Task: estimate the r2SCAN meta-GGA result for SmGaGe (samarium gallium germanide) in I4$_1$md.
Answer: ΔE$_f$ -0.79 eV per atom

Task: estimate the PBE linear response, mean field result for LiMnAuAl intermetallic in F$\bar{4}$3m (transition: Curie).
Answer: mean-field Curie temperature from linear-response theory 1045 K

Q: What does r2SCAN+U give for NaCo₃O₆ (sodium cobalt oxide) in No. 12?
A: The volume per atom is 11.4 Å³/atom.

Task: estimate the PBEsol+U+V result for MnV5O6 in Pmmm (element: V).
Answer: mean U_LR 5.93 eV, mean linear-response V (metal–ligand) 0.70 eV and d character of the VBM (PBEsol+U+V) 76 %

When LiMnO2 (Pmmn) is measured, the ordered moment is 3.69 μB (for Mn, 11 K, neutron powder diffraction).
Task: estimate the r2SCAN+U+rVV10 result for LiMnO$_2$ (lithium manganese oxide) in I4$_1$/amd.
Answer: largest site-resolved magnetic moment 3.41 μB, saturation magnetization 0.00 T, absolute DOS spin polarization at E$_F$ 0.0 % and energy of the lowest non-ferromagnetic order relative to the ferromagnetic state -24.9 meV per magnetic atom

Measurements on LiMn2O4 (Fd-3m) find a band gap of 1.2 eV.
Q: What does r2SCAN+U give for LiMn2O4 in I41/amd?
A: The calculated band-gap energy is 0.00 eV.

Task: estimate the r2SCAN+rVV10 result for FeOF in P31m.
Answer: ΔE$_f$ -2.10 eV per atom

Q: What does r2SCAN meta-GGA give for LiSrCaFeN2 in P42/m?
A: The ΔE$_f$ is -0.69 eV per atom.

Task: estimate the r2SCAN meta-GGA result for La$_2$Mn$_3$FeSi$_4$ (lanthanum manganese iron silicide) in P$\bar{4}$m2.
Answer: density 5.65 g/cm3, decomposition energy (negative if stable) 12 meV atom⁻¹, cohesive energy per atom 4.68 eV per atom and N(E$_F$) 0.28 per eV per atom

Task: estimate the r2SCAN meta-GGA result for LiCuHgBr$_4$ (lithium copper mercury bromide) in I$\bar{4}$.
Answer: volume per atom 28.3 Å³/atom

Q: What does r2SCAN meta-GGA give for Ni$_2$CoSi (nickel cobalt silicide) in I4/mmm?
A: The largest site-resolved magnetic moment is 1.59 μB and the absolute DOS spin polarization at E$_F$ is 10 %.

Task: estimate the HSEsol result for KSr3GeCl3 in I4mm.
Answer: magnetic moment per atom 0.00 μ_B/atom